When AgAlC4N4 [P-43m] is calculated with DD-RSH-CAM, the calculated lowest direct band-gap energy E_dir is 8.994 eV. When Sc2PbSnO6 [R-3] is calculated with PBEsol, the stiffness matrix element C33 is 213.4 GPa, the stiffness matrix element C44 is 48.74 GPa, the VRH Poisson's ratio is 0.307, the longitudinal sound velocity vl (polycrystalline) is 5.916 km s⁻¹, the vt (polycrystal) is 3.122 km s⁻¹ and the Debye temperature (elastic) is 430.7 K. We ran HSE06 on MgInAlO4 [Imma] and found that its wavenumber of the lowest-lying optical phonon at the Brillouin zone centre (negative if imaginary) is 110.1 cm^-1. We ran PBEsol on In4Al2N5Sb [P3m1] and found that its mean atomic volume is 16.2 Å³ per atom. We ran r2SCAN+rVV10 on NbCrCo [Imma] and found that its density of states within about 0.2 eV of the Fermi energy is 1.242 states/eV per atom. We ran r2SCAN on Mg2AuAg [I-4m2] and found that its D_calc is 8.330 g/cc, its mean nearest-neighbor separation is 2.823 angstrom, its a-axis length is 3.993 angstrom, its lattice parameter c is 8.838 angstrom and its minimum distance from Au to any other atom is 2.823 angstrom. We ran PBEsol on NaAlSbH [P63mc] (lattice fixed to that of NaAlAsH) and found that its wavenumber of the lowest-lying optical phonon at the Brillouin zone centre (negative if imaginary) is 58.97 cm^-1. We ran r2SCAN+SOC on Nb6Al2InC3 [Cm] and found that its density of states within about 0.4 eV of the Fermi energy is 0.352 states/eV per atom. When CaPdP [P63/mmc] is calculated with r2SCAN, the basal-plane ρe-ph at room temperature is 20.95 μΩ-cm, the EPC constant λ is 0.645 and the electron mean free path λ (300 K) is 4.691 nm. When In2Te2BrI [Cm] is calculated with LDA, the formation energy per atom is -0.62 eV per atom. We ran r2SCAN on Li3TaO4 [C2/m] (under biaxial strain of +2% in the (001) plane) and found that its calculated lowest direct band-gap energy E_dir is 3.428 eV. As measured, unstrained Li3TaO4 (alloy, Fm-3m) has a smallest direct gap of 4.95 eV (diffuse reflectance). We ran PBEsol on ScHfMo4 [F-43m] (pressurized to 5 GPa) (remark: without LO-TO splitting) and found that its highest phonon wavenumber at q = 0 (without LO–TO splitting) is 350 cm^-1.